DFT results

Cd3Zn2Se2Te3 (Imm2) by HSE06 -> theoretical direct band gap 1.449 eV
Cr$_{4}$SnS$_{8}$ (chromium tin sulfide) (F$\bar{4}$3m), (001) face, 10.0 Å slab by HSEsol (remark: doubtful: this k-mesh is coarse for a metal) -> conduction band minimum below the vacuum level 5.41 eV
Ti$_{5}$NbZn$_{6}$ intermetallic (Immm), (001) face, 17.8 Å slab by PBEsol -> work function Φ 4.06 eV
tetragonal perovskite SnTiO3 (P4mm), Sb substituting for Sn, 1 in 8 by r2SCAN (remark: doubtful) -> theoretical largest gap near E$_{F}$ 1.201 eV [experimental value: undoped SnTiO3 (R-3): band gap 1.82 eV (powder, diffuse reflectance)]
ordered Hf$_{0.5}$Ti$_{1.5}$BiP(11$\bar{2}$0) slab (P3m1), 3.7 Å slab by HSE06 (remark: doubtful: it includes the strain energy of another functional's geometry) -> γ$_{surf}$ 1.01 J/m2
MgTaRuIr intermetallic (F$\bar{4}$3m), Ir$_\text{Ru}^{0}$ defect, 32 atoms per supercell, pure elements as reference by r²SCAN+D3(BJ) (remark: doubtful) -> energy of formation -0.03 eV
Zr2WMo3 (R-3m) by HSE06 -> electronic density of states near the Fermi level (within about 0.4 eV) 0.420 states/eV per atom
Ba$_{2}$CuZn$_{3}$Sn$_{4}$ intermetallic (C222), Ge$_\text{Sn}$ defect (site 1 of 3), 1/12 substitution by HSE06 -> electronic density of states near the Fermi level (within about 0.4 eV) 0.281 states/eV per atom